B3LYP predicts that A15 trimolybdenum silicide has a compression modulus of 252 GPa.
r2SCAN+rVV10 predicts that SnCs2P2Se6 (space group P2_1/c, #14) has a calculated smallest direct band-gap energy E_g,dir of 2.21 eV. Experiment gives it a band gap of 2.06 eV (monoclinic).
PET-MAD (a learned potential that was trained on r2SCAN), at its own relaxed structure and not DFT's gives antifluorite magnesium plumbide a V/N of 26.7 Å³ per atom. In the lab, it shows a volume of 26.38 Å³/atom (293 K, diffraction).
LAK predicts that Pt3Li2B (space group P4_332, #212) has a lattice parameter along the a axis of 6.867 Å. In the lab, it shows a = 6.755 Å (diffraction).